We ran GAM on an antimony-for-tin substitution in Sn2Pd3S2 [I213, no. 199] (on 1 of 8 sublattice sites) and found that its near-Fermi-level density of states (DOS, window half-width ≈ 0.4 eV) is 0.344 states/eV per atom.
We ran HSEsol on a neutral vacancy on the lead sublattice in Pb3La5S [P63/mcm, no. 193] (36 atoms per supercell) and found that its near-Fermi-level density of states (DOS, window half-width ≈ 0.4 eV) is 0.637 states/eV per atom.
When Cu2ZnGeSe4 [Fmm2] is calculated with r2SCAN meta-GGA, the average volume per atom is 21.8 Å^3/atom. As measured, Cu2ZnGeSe4 (I-42m) has a volume of 21.73 Å³/atom (diffraction).
We ran r2SCAN+D4 on the (100) surface of CdZn2SSe2 [I-4m2] (4.0 Å film) and found that its ionization potential is 5.77 eV.
When the (0 1 0) surface of Ba2Se3 [Cmc21, no. 36] (13.2 Å thick) is calculated with HSE12, the calculated bandgap is 2.46 eV.
When a germanium-for-antimony substitution in SnCu2SrSb2 [P-3m1, no. 164] (on 1 of 8 sublattice sites) is calculated with HISS, the near-Fermi-level density of states (DOS, window half-width ≈ 0.4 eV) is 0.182 states/eV per atom.
We ran MS-PBEl on the (001) surface of V [Pm-3n] (11.2 Å film) and found that its work function is 4.18 eV. Measurements on V (Im-3m) find a work function of 4.3 eV.
When a neutral vacancy on the silicon sublattice (9-fold site) in Rh6YSi4 [P-6m2, no. 187] (33 atoms per supercell) is calculated with AM05, the near-Fermi-level density of states (DOS, window half-width ≈ 0.4 eV) is 0.494 states/eV per atom.
We ran MEAM (force field) on the (10-11) surface of Pt4Fe [R-3m, no. 166] (9.4 Å thick) and found that its surface energy γ is 2.31 J/m^2.
We ran r2SCAN+SOC on a neutral Sc vacancy in ScPdZn4 [F-43m] (24-atom cell) (remark: doubtful) and found that its near-Fermi-level density of states (DOS, window half-width ≈ 0.4 eV) is 0.418 states/eV per atom.
When B substituting for Sn in alpha-SnO [P4/nmm] (1 in 16) is calculated with r2SCAN meta-GGA (remark: doubtful: it includes the strain energy of another functional's geometry), the substitution energy is -0.07 eV.
We ran N12 on Nb3HfCN2 [Imm2, no. 44] (remark: doubtful: it includes the strain energy of another functional's geometry) and found that its E_f is -1.00 eV per atom.
We ran DFT (PBEsol) on a (11-20) film of NiAuIn2 (about 8 Å thick, with Ag for the outermost In) and found that its near-Fermi-level density of states (DOS, window half-width ≈ 0.2 eV) is 0.419 states/eV per atom.
When A15 PtTi3 is calculated with SG4, the near-Fermi-level density of states (DOS, window half-width ≈ 0.4 eV) is 1.212 states/eV per atom.
We ran r2SCAN+SOC on the (1 1 0) surface of VZr2N2 [C2/m, no. 12] (12.3 Å thick) and found that its near-Fermi-level density of states (DOS, window half-width ≈ 0.2 eV) is 0.524 states/eV per atom.
We ran r2SCAN meta-GGA on a chromium-for-vanadium substitution (site 2 of 4) in V4CaO10 [Pm, no. 6] (on 1 of 8 sublattice sites) and found that its lattice parameter along the a axis is 4.771 Å, its lattice parameter b is 3.583 Å, its cell length c is 11.27 Å, its avg. dopant–NN distance is 1.550 Å and its change in cell volume per atom is 0.201 %.
When a neutral vacancy on the selenium sublattice (site 4 of 8) in Ti2TaHfSe8 [Cm, no. 8] (36 atoms per supercell) is calculated with r2SCAN+D3(BJ), the average outward breathing displacement of the defect's nearest neighbours is 0.384 Å and the greatest distance moved by any host atom is 0.445 Å.
We ran r2SCAN meta-GGA on a neutral vacancy on the lanthanum sublattice (9-fold site) in PtLa8Ge5 [I-4, no. 82] (28-site supercell, all Δμ = 0 relative to the elemental phases) and found that its formation energy is 2.99 eV.
We ran HSE06 hybrid DFT on a gallium-for-iron substitution in FeNa2Se2 [Ibam, no. 72] (on 1 of 6 sublattice sites) (remark: not the ground state) and found that its calculated widest gap in the density of states around EF is 1.454 eV, its calculated E_gap (HOMO-LUMO) is 1.454 eV, its net spin magnetisation per cell is 19 μB and its largest atomic spin magnetic moment is 3.446 μB.
When Al2CuSe4 [P-42m, no. 111] is calculated with MS-PBEl, the near-Fermi-level density of states (DOS, window half-width ≈ 0.4 eV) is 0.506 states/eV per atom.
When the (10-11) surface of Al4CuIr2 [R-3m, no. 166] (10.8 Å thick) is calculated with HISS+SOC, the calculated bandgap is 0.00 eV.
We ran HSE06 hybrid DFT on a neutral vacancy on the rhenium sublattice (6-fold site) in Re3P4 [P-1, no. 2] (supercell of 35 atoms, under rhenium-rich conditions) (remark: doubtful: it includes the strain energy of another functional's geometry) and found that its formation energy is 2.14 eV.
When a neutral Pt interstitial in Y4PtGa3 [P1] (32-atom cell, from the pure elements) is calculated with r2SCAN+SOC (remark: doubtful: it includes the strain energy of another functional's geometry), the formation energy is 0.08 eV.
When a neutral Mo vacancy in Nb2MoRu9 [P4/mmm] (48-atom cell) is calculated with r2SCAN meta-GGA, the average outward breathing displacement of the defect's nearest neighbours is -0.074 Å and the greatest distance moved by any host atom is 0.095 Å.
We ran SevenNet-l3i5 (machine-learned potential) on ZnAgPS2O2 [C2, no. 5] and found that its bulk modulus K is 32 GPa.
When BiAgCuO3 [Pc, no. 7] is calculated with DFT (PBEsol) (remark: doubtful: the cell and its end members may not have kept one structure), the ΔE_mix vs. Pc Ag2BiO3 and Pc Cu2BiO3 is 21.38 meV/atom.
When the (0 0 1) surface of ZnNaKSe2 [C2/c, no. 15] (10.8 Å thick) is calculated with r2SCAN meta-GGA, the ionization potential is 4.77 eV.
We ran HSE06 hybrid DFT on a neutral Co vacancy in Sc4IrCo2 [R-3m] (28-atom cell, from the pure elements) (remark: doubtful: it includes the strain energy of another functional's geometry) and found that its formation energy is 0.04 eV.
We ran HSE06 hybrid DFT on a neutral Cu-on-Au antisite in ZrAuCu4 [F-43m] (24-atom cell) and found that its near-Fermi-level density of states (DOS, window half-width ≈ 0.4 eV) is 0.348 states/eV per atom.
When Ir4P3N5 [P1, no. 1] is calculated with DFT-LDA, the E_f is -0.42 eV per atom.
When a neutral native oxygen interstitial in Pb2ScLiO6 [R3, no. 146] (40-site supercell, all Δμ = 0 relative to the elemental phases) is calculated with WC (remark: doubtful: it includes the strain energy of another functional's geometry), the formation energy is 1.22 eV.
When Mg2C3 [Pnnm, no. 58] is calculated with DFT (PBEsol), the bulk modulus K is 93 GPa. Experimentally, Mg2C3 (β, monoclinic, C2/m) has a bulk modulus of 103 GPa.